DFT results

- CsYCdCl6 (P312, No. 149): DFT (PBEsol) G_VRH 5.31 GPa, VRH Young's modulus 14.21 GPa, C11 28.04 GPa, C12 14.91 GPa, C13 10.62 GPa
- SrTaP2O8 (C2/m, No. 12), -1% biaxial strain parallel to (001): DFT (r2SCAN) cell volume per atom 13.5 A^3/atom
- Co2AlSi2 (P-3m1, No. 164), +3% biaxial strain parallel to (0001): DFT (r2SCAN) near-Fermi-level density of states (DOS, window half-width ≈ 0.2 eV) 0.330 states/eV per atom, strain energy per atom 24.61 meV atom⁻¹, ⟨σ∥⟩ (tension positive) 10.27 GPa
- Ba2LaZrO6 (C2/m), -1.6% uniaxial strain along [010]: DFT (r2SCAN) (remark: without LO-TO splitting) maximum zone-center phonon frequency (no LO-TO splitting) 684 cm^-1
- Sn4SSe2Te (P2/m, No. 10): SevenNet-0 (machine-learned potential) cell volume per atom 28.5 A^3/atom
- In3Al2As3Bi2 (R3m, No. 160): PET-OMat-S+D3(BJ) (machine-learned potential) (remark: without LO-TO splitting) maximum zone-center phonon frequency (no LO-TO splitting) 344 cm^-1
- Sr2MnO2Cl2 (I4/mmm, No. 139), -1.6% [001] uniaxial strain: PET-OMat-S (machine-learned potential) strain energy per atom 1.025 meV atom⁻¹, uniaxial stress (tension positive) -1.106 GPa
- Al5PBi2Sb2 (R3m, No. 160), +0.8% biaxial strain parallel to (0001): DFT (r2SCAN) a-axis lattice constant 4.355 Å, cell length c 52.81 Å, D_calc 4.752 g/cm3, mean NN distance 2.610 Å, minimum distance from Bi to its nearest neighbors 2.702 Å, longest Bi bond length in the first coordination shell 2.742 Å
- BaPdAsO6 (P312, No. 149): rMS-RPBEl heat of formation -1.22 eV/atom
- NaBeSb (P63/mmc, No. 194): PET-MAD-S 1.6 (machine-learned potential) cell volume per atom 23.1 A^3/atom [measured: volume 23.10 Å³/atom (diffraction)]
- Mo2Co3Cu (P-6m2, No. 187): DFT (r2SCAN) (remark: doubtful: two programs disagree under PBEsol) near-Fermi-level density of states (DOS, window half-width ≈ 0.2 eV) 0.792 states/eV per atom
- CrFe2ScN (P4/mmm, No. 123): PET-OMat-S (machine-learned potential) B0 114 GPa
- BaMgAsBr (P4/nmm, No. 129), +2% biaxial strain parallel to (110): DFT (LDA) (remark: doubtful) average ε∞ 7.374, isotropically averaged refractive index n(λ → ∞) 2.716
- Ta2W4Mo (R-3m, No. 166), -0.8% [0001] uniaxial strain: PET-MAD-S 1.6 (machine-learned potential) cell volume per atom 16.4 A^3/atom
- CsN3 (P4/mmm, No. 123): DFT (PBEsol) lowest q = 0 optical phonon frequency ν_opt (minus sign if imaginary) 92.97 cm^-1, average ε∞ 2.718, isotropically averaged refractive index n(λ → ∞) 1.649, double refraction (ne − no) 0.402
- Zn3TeN4 (I-42m): DFT (PBEsol) me* 0.05 m₀
- SrBi2ZrO6 (R3, No. 146), pressurized to 4 GPa: DFT (r2SCAN) a-axis lattice constant 5.982 Å, cell length c 14.59 Å, D_calc 7.636 g/cm3, mean NN distance 2.175 Å, minimum distance from O to its nearest neighbors 2.050 Å, longest O bond length in the first coordination shell 2.389 Å
- Y3AlSe2 (C2/m, No. 12): LAK near-Fermi-level density of states (DOS, window half-width ≈ 0.4 eV) 0.225 states/eV per atom
- In4AlAs5 (I-4): PBE0 computed lowest direct bandgap 1.430 eV
- Y3C2 (P-3m1, No. 164): hybrid DFT (HSE06) computed electronic band gap 0.00 eV
- MnPt5 (Cmmm, No. 65): MVS total magnetic moment per atom 1.01 μ_B/atom
- Hg3As2I2 (C2/m, No. 12), pressurized to 1 GPa: DFT (LDA) cell volume per atom 28.2 A^3/atom
- RuGa2 (Fddd), at 9 GPa: hybrid DFT (HSE06) computed electronic band gap 0.65 eV [measured: RuGa2 (Fddd) at ambient pressure: optical gap 0.85 eV (300 K, direct)]
- ScGa2AlN4 (Pmm2, No. 25), +3% [100] uniaxial strain, lateral dimensions fixed: DFT (r2SCAN) mean NN distance 1.955 Å, minimum distance from Al to its nearest neighbors 1.887 Å, longest Al bond length in the first coordination shell 1.958 Å
- TiRu2RhAl2 (Cmmm, No. 65): hybrid DFT (HSE06) cell volume per atom 13.5 A^3/atom
- ZrS2 (Pca21, No. 29): HISS+SOC computed electronic band gap 2.10 eV [measured: ZrS2 (P-3m1): band gap 1.82 eV]
- antifluorite Ca2Si: DFT (r2SCAN) D_calc 1.959 g/cm3, mean NN distance 3.100 Å, a-axis lattice constant 7.160 Å, mean distance between the calcium site and the 4 closest atoms 3.100 Å [measured: Ca2Si (Pnma): density 2.12 g/cm³ (X-ray density)]
- SrMg4O5 (C2/m): DFT (PBEsol) computed electronic band gap 3.50 eV
- Sc6CoNi3Zn2 (I4mm, No. 107), +0.8% biaxial strain parallel to (001): hybrid DFT (HSE06) near-Fermi-level density of states (DOS, window half-width ≈ 0.4 eV) 0.492 states/eV per atom, strain energy per atom 1.269 meV atom⁻¹, ⟨σ∥⟩ (tension positive) 1.575 GPa
- InAl3AsSb3 (P3m1): hybrid DFT (HSE06) lowest q = 0 optical phonon frequency ν_opt (minus sign if imaginary) 35.34 cm^-1
- LaLuNb2O8 (Cm): DFT (r2SCAN) cell volume per atom 13.4 A^3/atom
- VCo3Ga2 (P4/mmm, No. 123): hybrid DFT (HSE06) lowest q = 0 optical phonon frequency ν_opt (minus sign if imaginary) 104.8 cm^-1